First-principles data

| crystal | symmetry | theory | volume [Å³/atom] | experiment |
|---|---|---|---|---|
| rhombohedral HgTiO3 | R3c | r2SCANh | 11 | - |
| aluminum oxide Al32O47 | P2 | r2SCAN | 9 | - |
| Zn4SiAs4 | P-43m | HSE06 | 21 | - |
| xenotime YPO4 | I4_1/amd | r2SCAN | 12 | volume 11.90 Å³/atom (diffraction) |
| Mo2CF2 | P-3m1 | r2SCAN+D4 | 12 | - |
| Tl6Ti2O6S | P21/m | r2SCAN+rVV10 | 21 | - |
| intermetallic Pd2ZnAl | Fm-3m | r2SCAN | 14 | - |
| intermetallic Pd2Ga2Al | P-3m1 | r2SCAN | 16 | - |
| AlSiSe | R-3m | r2SCAN+D4 | 25 | - |
| Cu2SiTe3 | Cc | HSE06 | 26 | - |
| LiCo4GaO8 | R-3m | r2SCAN+U | 9 | - |
| OsMo2Te4 | P-1 | r2SCAN+rVV10 | 25 | - |
| HgAl2SiAs4 | I-42m | HSE06 | 23 | - |
| potassium antimonide KSb | Pnma | r2SCAN | 38 | KSb (P21/c): volume 37.39 Å³/atom (diffraction) |
| CaB2 | P6/mmm | r2SCAN | 12 | - |
| chalcopyrite CuAlTe2 | - | r2SCAN+rVV10 | 27 | - |